Computed values

formula  space group  system  expt.  theory  remark  volume [Å³ per atom]
TiGeO4  F-43m  at 6 GPa  -  r²SCAN  -  22
ordered ZnS$_{0.5}$Se$_{0.5}$  R$\bar{3}$m  -  -  GGA-PBE  -  18
Ru$_3$LaSi$_2$  P6/mmm  [0001] axis strained uniaxially by +1.5%  unstrained Ru3LaSi2 (P63/m): volume = 16.55 Å³/atom (diffraction)  r2SCAN+SOC  doubtful: it relaxed to a cell whose proportions differ from the given one's by over 8%  17
ordered InP$_{0.5}$As$_{0.25}$Sb$_{0.25}$  Cm  -  -  PET-MAD-S 1.6 (machine-learned potential)  -  29
Mn$_2$OS  R$\bar{3}$m  antiferromagnetic order between adjacent (10$\bar{1}$1) planes  -  LDA  -  12
NbTa$_2$Ge$_6$  C222  (010) plane strained biaxially by +1%  -  GGA-PBEsol  -  16
NbTi$_3$Se$_8$  Pm$\bar{3}$m  at 4.5 GPa  -  PET-OMat-S (machine-learned potential)  -  20
low quartz (SiO$_2$)  -  (0001) plane strained biaxially by +2%  unstrained SiO2 (P3221): volume = 12.57 Å³/atom (diffraction)  r2SCAN+D3(BJ)-ATM  -  13
WCrB$_2$  Amm2  (100) plane strained biaxially by -1.2%  -  LDA  -  9
AlInNSb  R3m  -  -  GGA-PBE  -  22
VWP$_2$Br$_2$  P$\bar{6}$m2  -  -  rev-vdW-DF2  doubtful  19
Mo2SSe3  P-3m1  -  -  LDA  -  19
Cr$_2$SrAs$_2$  I4/mmm  [001] axis strained uniaxially by +2.4%  -  GGA-PBE  -  20
AlGaInN$_3$  Cc  [010] axis strained uniaxially by +0.8%  -  PET-OMAD-S (machine-learned potential)  -  12
BP  P6$_3$/mmc  -  BP (F-43m): volume = 11.77 Å³/atom (diffraction)  PBE+D2  -  15
SnHfSi$_2$O$_8$  I$\bar{4}$m2  (110) plane strained biaxially by +1%  -  SevenNet-l3i5 (machine-learned potential)  -  11
TlF  Pm$\bar{3}$m  -  TlF (Pma2): volume = 20.52 Å³/atom (diffraction)  GGA-PBEsol  -  18
Ba2HfZrO6  Fm-3m  -0.5% biaxial strain in the (001) plane  -  GGA-PBEsol  -  14
ordered WGe$_{0.6}$Si$_{1.4}$  Fmm2  -  -  GGA-PBE  -  14
Ga$_6$N$_5$P  P3m1  -  -  GFN1-xTB (tight binding)  -  15
ordered In$_{0.25}$Al$_{0.75}$N  P3m1  (0001) plane strained biaxially by -1%  -  PET-MAD-S 1.6 (machine-learned potential)  -  11
PbZr$_2$O$_3$  P$\bar{6}$m2  -  -  GGA-PBE  doubtful: it relaxed to a cell whose proportions differ from the given one's by over 8%  17
ordered Ta$_{0.5}$Nb$_{0.5}$SbO$_5$  Pm  (001) plane strained biaxially by -1.2%  -  PET-MAD-S 1.6 (machine-learned potential)  -  14
matlockite PbFCl  -  (001) plane strained biaxially by +1.5%  unstrained PbFCl (P4/nmm): volume = 20.31 Å³/atom (diffraction)  GGA-PBE  -  21